rhombohedral BaPbTi$_{2}$O$_{6}$ [R3m, no. 160] by DFT-HSE06 → calculated E$_{g}$ 3.73 eV
monoclinic Li$_{5}$Mn$_{4}$N$_{6}$ [Cm, no. 8] by DFT-r2SCAN → magnetization M 0.00 μB/atom
monoclinic Li$_{8}$Bi$_{2}$O$_{7}$ [Cm, no. 8] by DFT-r2SCAN → magnetization M 0.00 μB/atom
monoclinic La$_{2}$CoVO$_{6}$ [P2$_{1}$/c, no. 14] by r2SCAN+U → magnetization M 0.00 μB/atom
triclinic CoVO$_{3}$ [P-1, no. 2] by r2SCAN+U → calculated density 5.20 g/cc
orthorhombic ZrIrGe [Pnma, no. 62] by DFT-PBE → formation energy per atom -0.89 eV atom⁻¹
trigonal AgBr$_{2}$ [P-3m1, no. 164] by r2SCAN+rVV10 → calculated density 5.73 g/cc, energy relative to the most stable decomposition products 44 meV per atom, cohesive energy of the solid 2.30 eV atom⁻¹, D(E$_{F}$) 0.80 per eV per atom
SrCaS2 [P-3m1] by r2SCAN+rVV10 → calculated density 3.15 g/cc, cohesive energy of the solid 4.95 eV atom⁻¹
cubic Mg$_{3}$NiO$_{4}$ [Pm-3m, no. 221] by r2SCAN+rVV10 → calculated density 4.45 g/cc, energy relative to the most stable decomposition products -10 meV per atom, cohesive energy of the solid 5.31 eV atom⁻¹
orthorhombic Li$_{2}$BaPb [Pmmn, no. 59] by DFT-r2SCAN → mean atomic volume 29.2 Å^3/atom
hexagonal Pd$_{2}$ZrGa [P6$_{3}$/mmc, no. 194] by DFT-PBE → calculated density 8.91 g/cc, energy relative to the most stable decomposition products 14 meV per atom, cohesive energy of the solid 4.81 eV atom⁻¹, D(E$_{F}$) 0.69 per eV per atom
hexagonal KBaSb [P6$_{3}$/mmc, no. 194] by r2SCAN+rVV10 → formation energy per atom -1.03 eV atom⁻¹
tetragonal TlGaTe$_{2}$ [I4/mcm, no. 140] by DFT-HSE06 → calculated E$_{g}$ 0.92 eV; vs measured: band gap = 1.2 eV (indirect)
orthorhombic Ca$_{4}$La$_{2}$Au$_{2}$Cd [Immm, no. 71] by DFT-r2SCAN → calculated E$_{g}$ 0.00 eV
tetragonal ZrV$_{2}$H$_{4}$ [I4$_{1}$/a, no. 88] by r2SCAN+D4 → magnetization M 0.00 μB/atom
Na2BiRuO6 [R-3] by DFT-r2SCAN → maximum local magnetic moment 1.41 μ_B, magnetization 0.00 T
monoclinic Al$_{2}$O$_{2}$ClF [P2$_{1}$/m, no. 11] by vdW-DF-cx → mean atomic volume 13.4 Å^3/atom
monoclinic Hg$_{2}$CdS$_{3}$ [C2, no. 5] by DFT-r2SCAN → calculated density 6.91 g/cc, cohesive energy of the solid 2.21 eV atom⁻¹
monoclinic Hg$_{2}$P$_{2}$Se$_{6}$ [C2/c, no. 15], gap: HSE06, wavelength: 589, thickness: 500 by r2SCAN+rVV10 → calculated Kane parameter E$_{p}$ for the transition across the lowest direct bandgap 0.00 eV
CuHgGaSe3 [C2221] by DFT-r2SCAN → mean atomic volume 24.2 Å^3/atom
orthorhombic CaMoO$_{3}$ [Imma, no. 74] by DFT-r2SCAN → mean atomic volume 11.9 Å^3/atom; vs measured: CaMoO3 (Pnma): volume = 11.84 Å³/atom (diffraction)
PbBiO2Cl [I4mm] by HSE06+D3 → magnetization M 0.00 μB/atom
orthorhombic BaAg$_{2}$SnSe$_{4}$ [I222, no. 23] by DD-RSH-CAM with spin-orbit coupling → calculated E$_{g}$ 1.41 eV; vs measured: band gap = 1.42 eV (orthorhombic)
cubic MnF$_{2}$ [Fm-3m, no. 225] by DFT-PBE → formation energy per atom -2.26 eV atom⁻¹; vs measured: MnF2 (P42/mnm): formation enthalpy = -855.1 kJ/mol, or -2.954 eV/atom (powder, 298.15 K, solid-state emf)
tetragonal BaMnZnP$_{2}$ [P4$_{2}$/mmc, no. 131] by r2SCAN linear response, Monte Carlo → T_N (linear response) 499 K
Cs2Rb2Al5F19 [P4/mmm], compare: mixture by DFT-PBE → equilibrium volume V$_{0}$ (GGA-PBE) 14.96 Å^3/atom, energy of formation calculated with the PBE functional -3.320 eV atom⁻¹
cubic NaRa$_{2}$IO$_{6}$ [Fm-3m, no. 225] by DFT-HSE06 → magnetization M 0.00 μB/atom
rhombohedral LaAl(BO$_{3}$)$_{2}$ [R-3, no. 148] by DFT-HSE06 → calculated E$_{g}$ 7.13 eV
Tm2SiI2 [R-3m] by optB86b-vdW (remark: 4f moments left out) → magnetization M 0.00 μB/atom
ScVMoCrC4 [P3m1], no spin by DFT-r2SCAN → incompressibility 291 GPa
LaAcF6 [Pmma] by r2SCAN+rVV10 → calculated density 6.98 g/cc, cohesive energy of the solid 6.25 eV atom⁻¹
rhombohedral Cu$_{3}$MoCl$_{6}$ [R-3, no. 148] by r2SCAN+rVV10 → formation energy per atom -0.78 eV atom⁻¹